compound; space group; system; method; remark; result; observed
chalcopyrite magnesium germanium phosphide; -; -; LDA; -; theoretical lowest direct bandgap 1.258 eV; MgGeP2 (sphalerite, F-43m): band gap 2.0 eV
indium oxide; R-3, No. 148; +2.25% shear deformation between [11-20] and [1-100]; HSE06; -; theoretical lowest direct bandgap 2.725 eV; unstrained In2O3 (Ia-3): band gap 2.7 eV
Rb2Na2SeTe; P4mm, No. 99; same cell size and shape as Cs2Na2SeTe; HSE06; -; theoretical lowest direct bandgap 2.497 eV; -
Mo2SSe2Te; Pm; +2% biaxial strain in the (001) plane, other dimensions held; rVV10; -; theoretical lowest direct bandgap 1.056 eV; -
Sr4PbSe5; I4/m, No. 87; same cell size and shape as Sr4PbS5; HSE06; -; theoretical lowest direct bandgap 2.683 eV; -
hexagonal gallium(III) sulfide; -; +2% equibiaxial strain in (0001), other strain components zero; PBEsol; -; theoretical lowest direct bandgap 1.712 eV; unstrained Ga2S3 (monoclinic, Cc): band gap 3.05 eV (single crystal, 300 K, thermoreflectance)
Hf2PtS6; P-3m1, No. 164; -2% [11-20] uniaxial strain; r2SCAN50+SOC; -; theoretical lowest direct bandgap 4.678 eV; -
calcium indate; P21/m, No. 11; -; LMBJ; -; theoretical lowest direct bandgap 4.357 eV; CaIn2O4 (Pnma): band gap 3.2 eV (powder, approximate, RuO2-loaded photocatalyst)
LiZrRuP; F-43m; -; MN12-SX; -; theoretical lowest direct bandgap 2.590 eV; -
NaTlSe2; R-3m, No. 166; same cell size and shape as NaTlS2; r2SCAN; -; theoretical lowest direct bandgap 0.594 eV; -
Ga2AlN3; I-4m2, No. 119; +0.8% [110] uniaxial strain; HSE06; -; theoretical lowest direct bandgap 3.721 eV; Ga2AlN3 (alloy, P63mc): band gap 4.09 eV (film, photoluminescence peak)
BaSrCa2P2O; I4mm, No. 107; -1% [001] uniaxial strain; HSE06; -; "theoretical lowest direct bandgap 1.469 eV; E(ε) − E(0) 0.672 meV atom⁻¹; uniaxial stress (tension positive) -0.891 GPa"; -
Sr2ZnO3; Imm2; on the lattice of Sr2CdO3; HSE06; -; theoretical lowest direct bandgap 3.236 eV; -
GaAl2As3; I-4m2, No. 119; -1% [001] uniaxial strain; PBE0; doubtful: the k-mesh, or the interpolation on it, may be too coarse; theoretical lowest direct bandgap 2.633 eV; -
AlB3P4; Cm, No. 8; +1.6% equibiaxial strain in (010), other strain components zero; AM05; -; theoretical lowest direct bandgap 0.661 eV; -
boron nitride; F-43m, No. 216; -1% (111) biaxial strain; r2SCAN; -; theoretical lowest direct bandgap 9.354 eV; BN (hexagonal (h-BN), P63/mmc): smallest direct gap 6.4 eV (film, 300 K, photocurrent spectroscopy)
Mg5S4Te; I-4m2, No. 119; +2% equibiaxial strain in (001), other strain components zero; HISS; -; theoretical lowest direct bandgap 3.172 eV; -
BiSI; P3m1; -; RS-DDH+SOC; -; theoretical lowest direct bandgap 1.569 eV; BiSI (Pnma): smallest direct gap 1.63 eV (room-temperature photoluminescence peak)
ScIn2AlN4; Amm2, No. 38; -; MVS; -; theoretical lowest direct bandgap 2.014 eV; -
Cd4BeSe2Te3; Imm2, No. 44; -; r2SCAN0; -; theoretical lowest direct bandgap 2.417 eV; -
FrK3Br4; Cmmm, No. 65; same cell size and shape as FrRb3Br4; r2SCAN+D3(BJ)+SOC; -; theoretical lowest direct bandgap 4.380 eV; -
CuCNS; P63mc; -0.5% biaxial strain in the (10-10) plane; SCAN0; -; theoretical lowest direct bandgap 4.449 eV; CuCNS (rhombohedral beta-CuCNS, R3m): smallest direct gap 3.84 eV (film, UV-vis absorption)
LiBiH6; P312, No. 149; -; HISS+SOC; doubtful; theoretical lowest direct bandgap 0.904 eV; -
antifluorite lithium oxide; -; -1% [001] uniaxial strain; DD-RSH-CAM; doubtful: differences from other cells or methods may come from unequal k-meshes, smearings or other settings; theoretical lowest direct bandgap 9.246 eV; -
alpha-lead dioxide; Pbcn, No. 60; +3.6% shear deformation between [001] and [100]; HSE06; -; "theoretical lowest direct bandgap 0.381 eV; E(ε) − E(0) 3.179 meV atom⁻¹; σ_shear 2.103 GPa"; -
wurtzite aluminum arsenide; P63mc, No. 186; under an applied pressure of 3 GPa; MS2; -; theoretical lowest direct bandgap 2.417 eV; AlAs (F-43m) at ambient pressure: smallest direct gap 3.02 eV (300 K)
BiInS3; P21/m, No. 11; -; mTASK; -; theoretical lowest direct bandgap 2.627 eV; BiInS3 (Pnma): band gap 1.3 eV (film, 500 nm, optical absorption)
Ga2Te5; I4/m; +1.2% shear strain between [001] and [110]; HSE06; -; theoretical lowest direct bandgap 1.698 eV; Ga2Te5 (I4/m): smallest direct gap 1.36 eV (film, optical absorption corrected for scattering)
MgIn4As4Se; R3m, No. 160; -; GW (G₀W₀@r2SCAN); -; theoretical lowest direct bandgap 0.522 eV; -
barium carbonate; R3m, No. 160; -1% (0001) biaxial strain; r2SCAN+rVV10; doubtful: it relaxed to a cell whose proportions differ from the given one's by over 8%; theoretical lowest direct bandgap 5.422 eV; -
pyrochlore Lu2Ti2O7; Fd-3m; -; DD-RSH-CAM; -; theoretical lowest direct bandgap 5.530 eV; -
LiTiNO; P-6m2, No. 187; -; r2SCAN50; -; theoretical lowest direct bandgap 4.481 eV; -